Computed values

formula, space group, case, theory, remark, volume [Å³/atom], experiment
ScCdInO4, No. 160, at 3 GPa, PBE, -, 13.9, -
Sr3HfMn2O9, No. 123, -, CHGNet 0.3.0 (machine-learned potential), not the ground state, 12.7, -
Ga4TeSeS2, No. 156, -, PBE+D3(BJ), -, 24.1, -
P-AuBr, -, +1.2% biaxial strain in the (001) plane, PBE+D3(BJ), -, 27.5, unstrained AuBr (P42/ncm): volume = 28.02 Å³/atom (diffraction)
BaCo2Ge2O8, P1, -, PBE+U, -, 16.7, -
LiIn, No. 221, -, LDA, -, 17.6, LiIn (Fd-3m): volume = 19.53 Å³/atom (diffraction)
HfWN2, P-6m2, +1.2% biaxial strain in the (0001) plane, r2SCAN, -, 10.9, -
paraguanajuatite (Bi2Se3), -, -, GFN1-xTB (tight binding), -, 25.7, volume = 28.38 Å³/atom (diffraction)
trigonal Te, -, -, PBE, -, 35.0, volume = 33.77 Å³/atom (diffraction)
IrCo3GeSi3, R3, -, PBEsol, -, 11.6, -
Li2MgMn3O8, No. 166, -1.2% uniaxial strain along [0001], PET-OMat-S (machine-learned potential), -, 10.2, -
TaW3S8, No. 25, at 2 GPa, PBE+D3(BJ), -, 17.1, -